DFT results

| compound | space group | system | functional | result | experiment |
|---|---|---|---|---|---|
| B27 titanium monosilicide | - | magnesium replacing silicon (MgSi), 12.5% Mg substitution | r²SCAN+D3(BJ)-ATM | density of states within about 0.4 eV of the Fermi level 0.508 states/eV per atom | - |
| Fe$_2$NiAl$_3$ | P4/mmm | lead replacing aluminum (PbAl) (next to 6 Al and 8 Fe), site fraction 1/12 | LDA | density of states within about 0.4 eV of the Fermi level 0.888 states/eV per atom; largest spin moment on one atom 0.000 μB | - |
| CaCu5-type YCo$_5$ | - | - | LDA | density of states within about 0.4 eV of the Fermi level 1.539 states/eV per atom; spin polarisation near the Fermi level -59.13 %; largest spin moment on one atom 1.416 μB | ordered moment 1.48 μB (for Co, 290 K, neutron powder diffraction) |
| beta-niobium subcarbide | - | magnesium replacing niobium (MgNb), site fraction 1/18 | HSE06 | density of states within about 0.4 eV of the Fermi level 0.367 states/eV per atom | - |